According to r2SCAN, rhombohedral B2Ba3O6 (R-3c, #167) has a self-trapping energy for holes of 0.86 eV and a single-particle level of the hole polaron measured from the VBM of 2.20 eV. According to r²SCAN+rVV10, the (010) face of orthorhombic ClF2In (Imma, #74) (remark: about 0.5 eV more on a face of like energy) has an ionization potential (semilocal DFT) of 8.52 eV and an EA (semi-local DFT) of 6.26 eV. At the r²SCAN+rVV10 level, the (100) face of monoclinic LaLuSe3 (P21/m, #11) shows a surface formation energy of 0.92 J/m^2. According to r2SCAN, PaCo2Ga (Fm-3m) has a V/N of 15.8 A^3/atom. At the r2SCAN level, monoclinic AsO4Ta (P21/c, #14) shows a shear modulus of elasticity of 49 GPa and an E-modulus of 120 GPa. At the r2SCAN level, neutral V_Cu in orthorhombic CuLiNaP (Pmn21, #31) (Cu-rich) shows a formation energy E_f of 1.03 eV. At the band alignment (HSE06, as a correction to r²SCAN) level, the (01-12) face of trigonal Cs2IPrTe2 (P-3m1, #164) (against: GaAs) (remark: 4f levels left out) shows a HSE06 conduction band offset relative to GaAs of 1.49 eV, a HSE06 VBO for holes coming from GaAs of -0.56 eV and a lower of the HSE06 electron and hole injection barriers from GaAs of -0.56 eV. According to r²SCAN+rVV10, the (20-1) face of monoclinic La4LuN4O (C2/m, #12) has a surface formation energy of 1.19 J/m^2. When GaAsO4 (hexagonal, P3121) is measured, the density is 4.2 g/cm³ (calculated from X-ray cell). At the r²SCAN+rVV10 level, GaAsO4 (Pnma) shows a D_calc of 5.19 g/cm^3, an energy relative to competing phases of 11 meV atom⁻¹ and a cohesion energy of 4.61 eV/atom. At the r2SCAN level, ThCoGe (P63/mmc) shows a mean formation energy of a set of vacancies of 1.66 eV. According to BEEF-vdW, tetragonal ordered Hf0.2Ti0.8Ni3 (P4/m, #83) has a D_calc of 8.52 g/cm^3, an energy relative to competing phases of 23 meV atom⁻¹ and an electronic DOS g(EF) of 0.29 per eV per atom. At the r2SCAN level, MgZn4Se5 (Pmn21) shows a D_calc of 5.03 g/cm^3, an energy relative to competing phases of 24 meV atom⁻¹ and a cohesion energy of 2.97 eV/atom. At the HSE06 level, Se2S7 (P31) shows a computed minimum vertical gap between the valence and conduction bands of 2.90 eV. When Cs2S2 (Immm) is measured, the volume is 43.97 Å³/atom (diffraction). At the r²SCAN+rVV10 level, orthorhombic Cs2S2 (Immm, #71) shows a V/N of 41.5 A^3/atom. According to r2SCAN, orthorhombic ordered Rb0.5Na0.5CuO2 (Pnma, #62) has a bulk modulus of 38 GPa. At the r2SCAN level, orthorhombic CdGeIn3N5 (C2221, #20) shows a V/N of 14.6 A^3/atom.